First-principles data

At the PET-OMAD-S (machine-learned potential) level, Zr3Si3N8 (space group R3) shows a K_0 of 108 GPa.
According to PET-OMAD-S (machine-learned potential), Ba2HgH6 (space group I4/mmm) has a K_0 of 34 GPa.
At the SevenNet-l3i5 (machine-learned potential) level, PtPd3SiGe3 (space group Pm) shows a K_0 of 125 GPa.
At the PBE level, In2AlSb3 (space group I-4m2) shows a K_0 of 41 GPa.
At the LDA level, Ga2TeSe (space group P-6m2) shows a K_0 of 32 GPa.
According to MACE-MPA-0 (machine-learned potential), MnFePd3Co3 (space group P2/m) has a K_0 of 164 GPa.
In the lab, ScBO3 (R-3c) shows a bulk modulus of 166 GPa (synchrotron powder XRD in a diamond anvil cell at room temperature). According to PBEsol, calcite-type ScBO3 has a K_0 of 172 GPa.
At the PW91 level, ordered Na0.75Li0.25Br (space group P-43m) shows a K_0 of 15 GPa.
According to MACE-MPA-0 (machine-learned potential), Th2AlH4 (space group I4/mcm) has a K_0 of 99 GPa.
At the PET-MAD-S 1.6 (machine-learned potential) level, Sn2GePb (space group R3m) shows a K_0 of 42 GPa.
According to SevenNet-l3i5 (machine-learned potential), GePbCSn (space group P3m1) has a K_0 of 50 GPa.
According to MACE-MPA-0 (machine-learned potential), HgZn4S3Se2 (space group R3m) has a K_0 of 58 GPa.
Measurements on unstrained SbO2 (β) find a bulk modulus of 105 GPa. At the PET-MAD-S 1.6 (machine-learned potential) level, SbO2 (space group Fm-3m) (on the lattice of BiO2) shows a K_0 of 93 GPa.
According to PET-OMAD-S (machine-learned potential), Ti2SiGe (space group Immm) has a K_0 of 127 GPa.
At the r2SCAN level, Ac2ZnSn (space group Fm-3m) shows a K_0 of 47 GPa.
According to MACE-MPA-0 (machine-learned potential), YbNbO4 (space group Cmmm) has a K_0 of 122 GPa.
When Cu (Fm-3m) is measured, the bulk modulus is 131 GPa. At the PBE level, Cu (space group Fm-3m) shows a K_0 of 141 GPa.
According to PET-MAD-S 1.6 (machine-learned potential), Au3Zn2 (space group R-3m) has a K_0 of 105 GPa.
According to revPBE+D3(BJ), B3As2Sb (space group Imm2) has a K_0 of 127 GPa.
At the SevenNet-l3i5 (machine-learned potential) level, Sc2CoRuO6 (space group C2/m) shows a K_0 of 87 GPa.
According to PET-OMat-S (machine-learned potential), CoFeN2 (space group P-4m2) has a K_0 of 259 GPa.
When BN (hexagonal, P63/mmc) at ambient pressure is measured, the bulk modulus is 36.5 GPa. At the rev-vdW-DF2 level, h-BN (space group P63/mmc) (at 3 GPa) shows a K_0 of 164 GPa.
According to MACE-MPA-0 (machine-learned potential), Mg7Ti (space group Fm-3m) has a K_0 of 42 GPa.
According to SevenNet-l3i5+D3(BJ) (machine-learned potential), CdHg2Zn3Se6 (space group Cm) has a K_0 of 54 GPa.